Calculated properties

Within HSE12s, Ni$_6$GeAs (P4/mmm, #123) is found to have a computed band gap of 0.00 eV. Within LAK, AlSiCN (P3m1) is found to have a computed band gap of 4.35 eV. BaCaAuGa (R3m, #160) was studied in HSE06, where its computed band gap equals 0.00 eV. Within r2SCAN, delafossite AgAlO2 (R-3m) (+1.6% biaxial strain in the (0001) plane, other dimensions held) is found to have a computed band gap of 1.85 eV. Experimentally, unstrained AgAlO2 (3-layer polytype, R-3m) has a band gap of 3.2 eV (powder, diffuse reflectance). HfCuSn (F-43m, #216) (using the HfIrSn cell parameters) was studied in SCAN, where its computed band gap equals 0.00 eV. Within evGW@r²SCAN, SrLa$_2$S$_2$F$_4$ (I4/mmm, #139) ((001)-plane biaxial strain: +1%) is found to have a computed band gap of 4.53 eV. Within optB88-vdW, scandium(III) sulfide (C2/m, #12) is found to have a computed band gap of 0.87 eV. Experiment gives Sc2S3 (Fddd) a band gap of 2.8 eV. Within PBEsol, Ga$_2$PBi (P3m1, #156) is found to have a computed band gap of 0.00 eV. Within HSE06, AlB$_2$N$_3$ (I-4m2, #119) ((110)-plane biaxial strain: +1.5%) is found to have a computed band gap of 4.33 eV. Within HSE06, Al$_4$N$_3$P (P-43m, #215) (external pressure of 4 GPa) is found to have a computed band gap of 0.58 eV. Ba$_3$Al$_3$Ge$_2$SbO$_{14}$ (P321, #150) was studied in DD-r²SCANH+SOC, where its computed band gap equals 7.23 eV. WAu$_3$ (Pmmm, #47) (using the WPt$_3$ cell parameters) was studied in SCAN, where its computed band gap equals 0.00 eV. Within PBEsol0, Cs$_3$NaAu$_2$AsP (Pm, #6) is found to have a computed band gap of 1.47 eV. Within rev-vdW-DF2, TiPtAu (I4mm, #107) is found to have a computed band gap of 0.00 eV. Within GW (G₀W₀@r²SCAN), Ga$_2$AlPAs$_2$ (P3m1, #156) ((0001) plane strained biaxially by +1.5%, remaining dimensions unchanged) is found to have a computed band gap of 1.99 eV. ScGaAl$_2$N$_4$ (P-42m, #111) (-4.5% strain along the [001] axis, no transverse cell relaxation) was studied in TASK, where its computed band gap equals 4.35 eV.